Benchmark for SrCrSn(PO4)3 (R-3)

Volume. Calculations give 12.81 Å³/atom with r2SCAN+U. Experiment gives 12.79 Å³/atom (diffraction).